Calculated properties

V<sub>2</sub>NiSi in P4/mmm, no. 123 by SevenNet-l3i5 (machine-learned potential) (remark: doubtful: the cell is unstable against strain in DFT) => c<sub>44</sub> 93.16 GPa, ν (Hill average) 0.365
Ga<sub>3</sub>InN<sub>4</sub> in R3m, no. 160 by GGA-PBEsol => mean atomic volume 12.4 A^3/atom
In2Ga3As5 in I-4m2 by SevenNet-l3i5 (machine-learned potential) => E<sub>f</sub> -0.29 eV atom⁻¹
BaRaCaSeO<sub>6</sub> in F-43m, no. 216 by PBEsol+D3(BJ) => mean atomic volume 13.6 A^3/atom
Fe2AlSi in P4/mmm, -1.2% biaxial strain in the (100) plane by GGA-PBEsol => mean atomic volume 10.6 A^3/atom
Ga<sub>2</sub>S<sub>3</sub> in Imm2, no. 44, +1% biaxial strain in the (001) plane by LDA => mean atomic volume 20.8 A^3/atom [measured: unstrained Ga2S3 (Cc): volume = 21.34 Å³/atom (294 K, diffraction)]
Ti<sub>2</sub>RhPtAl<sub>2</sub> in P-6m2, no. 187 by GGA-PBEsol => E<sub>f</sub> -0.85 eV atom⁻¹
BeHg6Se5Te2 in R3m by GGA-PBEsol => c<sub>44</sub> 13.79 GPa, ν (Hill average) 0.362, polycrystalline longitudinal sound velocity 3.027 km s⁻¹, transverse wave speed c<sub>T</sub> in a polycrystalline solid 1.407 km s⁻¹, elastic Debye temperature θ<sub>D</sub> 154.3 K
Hf<sub>2</sub>V<sub>2</sub>CN<sub>2</sub> in Imm2, no. 44 by BEEF-vdW => E<sub>f</sub> -0.93 eV atom⁻¹
RbVI3 in P63/mmc by r²SCAN (remark: not the ground state; doubtful) => hole conductivity effective mass (directional harmonic mean) 4.276 mₑ
ScAl<sub>5</sub>N<sub>6</sub> in P-4m2, no. 115 by HSE => calculated band gap 3.84 eV
SnPb<sub>4</sub>SeTe<sub>4</sub> in C2/m, no. 12 by r²SCAN => theoretical density 7.682 g cm⁻³, average distance from each atom to its closest neighbor 3.154 Å, a-axis lattice constant 15.08 Å, lattice parameter b 4.547 Å, c-axis length 11.13 Å, interaxial angle β in the conventional cell 119.5 degrees
K<sub>2</sub>Al<sub>2</sub>SeS<sub>3</sub> in P1, no. 1 by r²SCAN => static ε<sub>r</sub> 7.0
LaSc<sub>2</sub>InN in P4/mmm, no. 123 by PET-OMat-S (machine-learned potential) => highest Γ-point phonon frequency of the simulation cell 419.9 cm^-1
Ga3BP4 in R3m, +2% uniaxial strain along [0001] by BEEF-vdW => strain-induced change in total energy 4.388 meV per atom, uniaxial normal stress (compression negative) 3.720 GPa
3R-AgInO<sub>2</sub>, +2% uniaxial strain along [11-20] by MACE-MPA-0 (machine-learned potential) => strain-induced change in total energy 1.994 meV per atom, uniaxial normal stress (compression negative) 2.037 GPa
K<sub>2</sub>SnF<sub>6</sub> in P-31m, no. 162 by SG4 => E<sub>f</sub> -2.67 eV atom⁻¹
KMgBiCl6 in P312 by LDA (remark: doubtful) => hole conductivity effective mass (directional harmonic mean) 4.965 mₑ
tetragonal PbTiO3 in P4mm by GGA-PBEsol => mean atomic volume 12.5 A^3/atom [measured: volume = 12.66 Å³/atom (90 K, diffraction)]
W3TaRh2 in Fmm2 by r2SCAN+SOC => average DOS within approximately ±0.2 eV of the Fermi level 0.837 states/eV per atom
Sc<sub>2</sub>CoAg in P4/mmm, no. 123 by SOGGA => E<sub>f</sub> -0.32 eV atom⁻¹
Zn4SSe3 in P-4m2 by GGA-PBEsol => a-axis lattice constant 3.941 Å, c-axis length 11.12 Å, theoretical density 5.100 g cm⁻³, average distance from each atom to its closest neighbor 2.401 Å
MgSe in P4<sub>2</sub>/mnm, no. 136 by HSE => mean atomic volume 27.5 A^3/atom
Mn<sub>5</sub>Ir in C2/m, no. 12 by MACE-MPA-0 (machine-learned potential) (remark: not the ground state) => polycrystalline shear modulus in the Voigt-Reuss-Hill approximation 97.60 GPa, Hill Young's modulus E<sub>H</sub> 243.9 GPa, ν (Hill average) 0.250, polycrystalline longitudinal sound velocity 5.204 km s⁻¹, transverse wave speed c<sub>T</sub> in a polycrystalline solid 3.006 km s⁻¹, elastic Debye temperature θ<sub>D</sub> 434.4 K